First-principles data

compound & space group & theory & result & experimental value \\
\hline
GeI2Cl2 & C2/c & r2SCAN+rVV10 & volume 36 Å³ per atom & - \\
MoSi2-type FeAl$_{2}$ & - & r2SCAN & magnetic moment 0.0 μB per atom & - \\
Pd$_{3}$Cu$_{5}$ & Cmmm & r2SCAN & formation energy -0.1 eV per atom & - \\
(20$\bar{1}$)-oriented Ba$_{2}$AgAu$_{2}$ surface & C2/m & r2SCAN & surface energy 0.4 J/m² & - \\
ordered YTe$_{0.5}$S$_{0.5}$ & R3m & a learned potential, quasi-harmonic to first order, on a structure that the potential relaxed and DFT didn't & thermal expansion along c at 300 K by a learned potential 9.9 10⁻⁶/K & - \\
wurtzite InP & P63mc & HSE06 & computed band gap 1.5 eV & InP (P63mc): band gap = 1.42 eV (nanostructure, 300 K, photoluminescence) \\
ScCu$_{2}$As$_{2}$ & P$\bar{3}$m1 & r2SCAN & shear modulus 32 GPa; Young's modulus 88 GPa & - \\
ZrTi3C2 & R-3m & r2SCAN & shear modulus 78 GPa; Young's modulus 198 GPa & - \\
Li$_{3}$FeCr$_{2}$O$_{6}$ & C2/m & r2SCAN+U & bulk modulus 136 GPa & - \\